crystal  space group  functional  remark  result  expt.
TbFe2Ge2  I4/mmm  DFT-r2SCAN  4f moments left out  maximum on-site magnetic moment 2.77 Bohr magnetons; Js 0.74 T; absolute DOS spin polarization at EF 5 %; ferromagnetic stabilization energy relative to the lowest competing magnetic order 32 meV per magnetic atom  saturation moment per atom = 1.7 μB (in a saturating field, along c, 2 K, SQUID magnetisation at 70 kOe)
ZrTi2Si  I4/mmm  DFT-r2SCAN  -  maximum on-site magnetic moment 0.70 Bohr magnetons; Js 0.00 T; absolute DOS spin polarization at EF 0.00 %; ferromagnetic stabilization energy relative to the lowest competing magnetic order -12 meV per magnetic atom  -
Na3FeSc2Ir2O9  P-6m2  DFT-r2SCAN  the magnetic order is undecided  maximum on-site magnetic moment 3.68 Bohr magnetons; Js 0.10 T; ferromagnetic stabilization energy relative to the lowest competing magnetic order -324 meV per magnetic atom  -
K2LiCr3H12  Pmna  DFT-r2SCAN  -  maximum on-site magnetic moment 2.10 Bohr magnetons; Js 0.00 T; ferromagnetic stabilization energy relative to the lowest competing magnetic order -111.6 meV per magnetic atom  -